Calculated properties

compound, space group, system, functional, remark, result, observed
V2Te3, -, "bismuth-on-tellurium substitution (site 1 of 3) in a sheet, doped with 16.7% bismuth", BEEF-vdW, -, electronic DOS in a window of about ±0.4 eV centered on the Fermi energy 0.630 states/eV per atom, -
Ag2SnSb, "P21/m, no. 11", "neutral tin-on-silver antisite (site 2 of 2), cell size N_atoms = 32", rev-vdW-DF2, -, electronic DOS in a window of about ±0.4 eV centered on the Fermi energy 0.386 states/eV per atom, -
Ag2P2O7, "C2/m, no. 12", -, mBEEF, -, electronic DOS in a window of about ±0.4 eV centered on the Fermi energy 0.295 states/eV per atom, -
Ba2Pt6BSb, "R-3m, no. 166", "neutral barium self-interstitial, cell size N_atoms = 30", HSE06, -, electronic DOS in a window of about ±0.4 eV centered on the Fermi energy 0.304 states/eV per atom, -
Ca2Mg25Sc18Ru9, "Pm, no. 6", two solute atoms far from each other, r2SCAN+D3(BJ)-ATM, -, electronic DOS in a window of about ±0.4 eV centered on the Fermi energy 0.422 states/eV per atom; pair interaction energy E_int (negative values indicate attraction) 0.035 eV, -
La3Mo2WN6, "C2/m, no. 12", -, SOGGA, -, electronic DOS in a window of about ±0.4 eV centered on the Fermi energy 0.334 states/eV per atom; enthalpy of mixing ΔH_mix from the P4/mmm end members LaMoN2 and LaWN2 -2.846 meV per atom, -
Mg3VRh4, "P4/mmm, no. 123", -, r2SCAN+D3(BJ)-ATM, -, electronic DOS in a window of about ±0.4 eV centered on the Fermi energy 0.607 states/eV per atom; spin polarization P close to the Fermi level 29.24 %; largest single-site spin moment (m_max) 0.646 Bohr magnetons, -
Ca2NbPt3Ge4, "C222, no. 21", -, HSE06, -, electronic DOS in a window of about ±0.4 eV centered on the Fermi energy 0.329 states/eV per atom, -
Ni9Sn2Sb, "P4/mmm, no. 123", -, r2SCAN+rVV10, -, electronic DOS in a window of about ±0.4 eV centered on the Fermi energy 0.602 states/eV per atom, -
V3Cr5, "Im-3m, no. 229", -, PBEsol, -, electronic DOS in a window of about ±0.4 eV centered on the Fermi energy 0.762 states/eV per atom, -
Ta5CN4, "P-6m2, no. 187", -, PBEsol, -, electronic DOS in a window of about ±0.4 eV centered on the Fermi energy 0.302 states/eV per atom; G_Hill 238.6 GPa; Young's modulus (Voigt–Reuss–Hill average) 582.9 GPa; second-order elastic constant C11 646.0 GPa; second-order elastic constant C12 211.7 GPa; second-order elastic constant C13 146.9 GPa, -
V6MnIn, "Pm-3, no. 200", -, vdW-DF-cx, -, electronic DOS in a window of about ±0.4 eV centered on the Fermi energy 1.013 states/eV per atom, -
ordered Mg0.75Cd0.25B2, "P6/mmm, no. 191", -, r2SCAN, -, electronic DOS in a window of about ±0.4 eV centered on the Fermi energy 0.200 states/eV per atom; enthalpy of mixing ΔH_mix from the P6/mmm end members MgB2 and CdB2 11.99 meV per atom, -
Ca5Au2, "C2/c, no. 15", -, PBEsol, -, electronic DOS in a window of about ±0.4 eV centered on the Fermi energy 0.831 states/eV per atom, -
ScTi3Fe8, R3m, "Cr substituting for Fe (site 1 of 4), 1 in 24", MS-B86bl, doubtful, electronic DOS in a window of about ±0.4 eV centered on the Fermi energy 0.761 states/eV per atom; spin polarization P close to the Fermi level -10.86 %; net magnetic moment of the simulation cell (spin only) 34.81 Bohr magnetons; largest single-site spin moment (m_max) 2.282 Bohr magnetons, -
ordered HfS0.25Se0.75Te, "Pm, no. 6", "scandium-on-hafnium substitution (site 3 of 4), 1 out of 8", rVV10, -, electronic DOS in a window of about ±0.4 eV centered on the Fermi energy 0.229 states/eV per atom, -
Y5ZrN6, "C2/m, no. 12", "oxygen-on-nitrogen substitution (site 1 of 2), 1 out of 18", r2SCAN, -, electronic DOS in a window of about ±0.4 eV centered on the Fermi energy 0.153 states/eV per atom, -
ordered MoTa0.5Nb1.5AlC3, "Pm, no. 6", -, PBEsol, -, electronic DOS in a window of about ±0.4 eV centered on the Fermi energy 0.361 states/eV per atom; enthalpy of mixing ΔH_mix from the R3m end members MoNb2AlC3 and MoTa2AlC3 -4.748 meV per atom, -
V3SnO8, "P2, no. 3", -, PBEsol, -, electronic DOS in a window of about ±0.4 eV centered on the Fermi energy 0.438 states/eV per atom; spin polarization P close to the Fermi level 87.80 %; largest single-site spin moment (m_max) 0.945 Bohr magnetons, -
In6GaSb7, C2/m, "Hg substituting for In (site 1 of 3), 1 in 18", HSE06, -, electronic DOS in a window of about ±0.4 eV centered on the Fermi energy 0.501 states/eV per atom, -
U3As4, "I-43d, no. 220", -, rVV10, -, electronic DOS in a window of about ±0.4 eV centered on the Fermi energy 1.674 states/eV per atom; spin polarization P close to the Fermi level 79.57 %; largest single-site spin moment (m_max) 1.758 Bohr magnetons, "ordered moment 1.85 μB (single crystal, for U, 4 K, magnetisation along the [111] easy axis)"
Ta3Si5C8, "P3m1, no. 156", -, rSCAN, -, electronic DOS in a window of about ±0.4 eV centered on the Fermi energy 0.281 states/eV per atom, -
V2GaC, "P63/mmc, no. 194", "tantalum-on-vanadium substitution, doped with 25% tantalum", vdW-DF-cx, -, electronic DOS in a window of about ±0.4 eV centered on the Fermi energy 0.540 states/eV per atom, -
Hf5Ge3N, "P63/mcm, no. 193", "neutral carbon interstitial defect, cell size N_atoms = 36", PBEsol, -, electronic DOS in a window of about ±0.4 eV centered on the Fermi energy 0.375 states/eV per atom, -
Ta2PdC, "R-3m, no. 166", "neutral palladium-on-tantalum antisite, cell size N_atoms = 28", PBEsol, -, electronic DOS in a window of about ±0.4 eV centered on the Fermi energy 0.528 states/eV per atom, -
Pt2CuAl, P4/mmm, "Ga substituting for Cu, 1 in 8", r2SCAN, -, electronic DOS in a window of about ±0.4 eV centered on the Fermi energy 0.211 states/eV per atom, -
NbCo4Ag, "F-43m, no. 216", "neutral silver vacancy, cell size N_atoms = 24", HSE06, -, electronic DOS in a window of about ±0.4 eV centered on the Fermi energy 0.364 states/eV per atom; spin polarization P close to the Fermi level -6.59 %; net magnetic moment of the simulation cell (spin only) 23.86 Bohr magnetons; largest single-site spin moment (m_max) 2.032 Bohr magnetons, -
Ca3Zn4, C2/m, "Li substituting for Zn (8-fold site), 1 in 20", SG4, -, electronic DOS in a window of about ±0.4 eV centered on the Fermi energy 0.692 states/eV per atom, -
Ni5GaBi, P4/mmm, "neutral Bi-on-Ni antisite (12-fold site), 28-atom cell", LDA, -, electronic DOS in a window of about ±0.4 eV centered on the Fermi energy 0.607 states/eV per atom, -
Ti3Pt2Ga, "P4/mmm, no. 123", "mercury-on-gallium substitution, 1 out of 4", vdW-DF2, -, electronic DOS in a window of about ±0.4 eV centered on the Fermi energy 1.017 states/eV per atom, -
Y2FeAl4Ge2, "I4/mmm, no. 139", -, r2SCAN+SOC, -, electronic DOS in a window of about ±0.4 eV centered on the Fermi energy 0.377 states/eV per atom, -
La8As3Se5, "R-3m, no. 166", -, r2SCAN+SOC, -, electronic DOS in a window of about ±0.4 eV centered on the Fermi energy 0.475 states/eV per atom, -